Computed values

In<sub>4</sub>Al<sub>2</sub>N<sub>3</sub>P<sub>3</sub> in Cm
functional: PET-OMat-S (machine-learned potential)
remark: without LO-TO splitting
highest zone-center phonon: 660 cm-1

MgCa2TeO6 in Fm-3m
functional: DFT-HSE06
theoretical band gap: 4.35 eV

L10 iron palladium, without spin polarization
functional: DFT-PBE
volume: 12.9 Å³/atom

SrCaTi<sub>2</sub>O<sub>6</sub> in I-42m, -4.5% biaxial strain parallel to (001)
functional: optB88-vdW
remark: doubtful
electron effective mass: 1.05 m_e

Bi<sub>2</sub>Te<sub>2</sub>Se, nanosheet, with the lattice vectors of Bi<sub>2</sub>Te<sub>2</sub>S
functional: PBE+D3
remark: doubtful
ionization potential: 5.33 eV

ordered In<sub>1.5</sub>Ga<sub>0.5</sub>O<sub>3</sub> in R3, applied [11-20]–[0001] shear of +1.5%
functional: DFT (LDA)
electron effective mass: 0.14 m_e

spinel nickel orthogermanate, +0.75% biaxial strain parallel to (001)
functional: DFT-r2SCAN
volume: 10.0 Å³/atom

ordered RuGe<sub>0.25</sub>Sn<sub>0.75</sub> in R3
functional: SevenNet-l3i5 (machine-learned potential)
elastic constant C44: 27.90 GPa

Sr2NbTiO6 in P4/mmm
functional: DFT-PBEsol
lattice constant a: 3.963 Å
lattice constant c: 7.916 Å
density: 5.502 g/cm³
mean distance to the nearest neighbour: 2.124 Å
shortest distance from Ti to its first shell of neighbours: 1.966 Å
longest distance from Ti to its first shell of neighbours: 1.982 Å

BN in Fm-3m
functional: DFT-HSE06
theoretical smallest direct gap: 7.312 eV
observed: BN (hexagonal (layered), P63/mmc): smallest direct gap = 6.42 eV (film, 300 K, photocurrent excitation spectroscopy)

ordered Hf<sub>0.6</sub>Zr<sub>0.4</sub>N in R-3m, +1% biaxial strain parallel to (0001)
functional: DFT-PBE
lattice constant a: 3.262 Å
lattice constant c: 39.20 Å
density: 10.86 g/cm³
mean distance to the nearest neighbour: 2.279 Å
shortest distance from N to its first shell of neighbours: 2.264 Å
longest distance from N to its first shell of neighbours: 2.328 Å

Sb2Se2Te, sheet, +1.5% biaxial strain in its plane
functional: HSE06+D3(BJ)
theoretical band gap: 0.96 eV

ordered W<sub>0.5</sub>Mo<sub>0.5</sub>Co<sub>3</sub> in P-6m2
functional: DFT-r2SCAN
remark: doubtful
volume: 11.4 Å³/atom

diantimony triselenide (Sb<sub>2</sub>Se<sub>3</sub>), nanosheet
functional: DFT-PBEsol
ionization potential: 5.41 eV

NbReS<sub>4</sub> in P-6m2, under 1.5 GPa pressure
functional: DFT-PBE
theoretical band gap: 0.00 eV
observed: NbReS4 (alloy, P-6m2): optical gap = 1.03 eV (1 layer, FTIR absorption onset)

alpha-AuTi3 in Pm-3m
functional: DFT-PBEsol
volume: 16.2 Å³/atom
observed: volume = 17.83 Å³/atom (diffraction)